Calculated properties

We ran DFT (r2SCAN) on Ir₂PtNi in Cmcm, #63 and found that its formation energy is 0.11 eV/atom.
We ran hybrid DFT (HSE06) on ReSn₃S₆Se₂ in Pm, #6 and found that its net magnetic moment is 0.13 μB/atom.
We ran TPSS on Hf₄C₂AsS in P-6m2, #187 (uniaxial strain ε = +1% along [0001]) and found that its computed band gap is 0.00 eV.
When BaCaSb in P4/nmm is calculated with hybrid DFT (HSE06), the density of states within about 0.2 eV of the Fermi level is 1.433 states/eV per atom.
We ran DFT (r2SCAN) on Ni₈CuAg in P4/m, #83 and found that its net magnetic moment is 0.54 μB/atom.
We ran rev-vdW-DF2 on CrSBr (chromium sulfide bromide) in Pmmn, #59 (lattice parameters set to CrSCl values) and found that its net magnetic moment is 1.00 μB/atom. In the lab, unstrained CrSBr (orthorhombic layered van der Waals, Pmmn) shows a saturation moment per atom of 0.9167 μB (single crystal, in a saturating field, magnetization).
When In2Ge2O7 in Fd-3m (+2.4% uniaxial strain along [110], other dimensions held) is calculated with DFT (r2SCAN), the energy relative to the unstrained cell is 5.585 meV/atom and the uniaxial stress, positive in tension is 7.497 GPa.
When C₆H₈B₂Te₄ in P-1, #2 (at 0.5 GPa) is calculated with DFT (LDA), the hole mass (harmonic mean over directions) is 1.256 m_e.
When PdNi₂B in Cmcm, #63 ((001) biaxial strain, ε = +1%) is calculated with WC, the computed band gap is 0.00 eV.
We ran GFN1-xTB (tight binding) on ordered Cu₂Cd₀.₅Hg₀.₅Br₄ in Amm2, #38 and found that its computed band gap is 2.68 eV.
When Cs₂RbRhO₆ in Fm-3m, #225 ((001) biaxial strain, ε = -1%) is calculated with DFT-PBEsol, the energy relative to the unstrained cell is 1.212 meV/atom and the mean in-plane stress, positive in tension is -1.038 GPa.
We ran optPBE-vdW on Fe3Zn in R-3m and found that its net magnetic moment is 0.99 μB/atom.
We ran EAM (force field) on Pt₂NiAuAl₆ in P3m1, #156 (remark: without LO-TO splitting) and found that its highest zone-center phonon frequency is 310 cm-1.
We ran rMS-RPBEl on HfTiGe in P4/nmm, #129 ((110) biaxial strain, ε = +2%) and found that its volume is 18.2 Å³/atom.
We ran AK13 on MgAsP in C222, #21 ([001]–[010] shear strain: +2.25%) and found that its onset of strong absorption (10 per μm) is 2.876 eV, its reflectance at 589 nm is 25.92 %, its refractive index at 589 nm is 3.074, its extinction coefficient at 589 nm is 0.007, its refractive index at 193 nm is 1.966 and its extinction coefficient at 193 nm is 2.197.
We ran DFT-PBEsol on CaLi4As2 in R-3m and found that its hole mass (harmonic mean over directions) is 0.320 m_e.